Calculated properties

Formula  Space group  Case  Method  Result  experimental value
scheelite-type zirconium silicate  -  under biaxial strain of +1.5% in the (110) plane, other dimensions fixed  HSE06  mean distance to the nearest neighbour 1.738 Å; shortest distance from O to its first shell of neighbours 1.656 Å; longest distance from O to its first shell of neighbours 1.660 Å  -
trigonal Ca2CN2H2  P-3m1  at the lattice parameters of Sr2CN2H2  rev-vdW-DF2  calculated band gap 2.9 eV  -
B2 VRu  Pm-3m  -  HISS  volume 13 Å³/atom  volume 13.50 Å³/atom (diffraction)
monoclinic Ta2P3  C2/m  -  PET-OMat-S (machine-learned potential)  shear modulus (Hill average) 64.50 GPa; Young's modulus (Hill average) 163.3 GPa; Poisson's ratio (Hill average) 0.266; longitudinal speed of sound in a polycrystal 4.867 km/s; transverse speed of sound in a polycrystal 2.747 km/s; elastic Debye temperature 349.3 K  -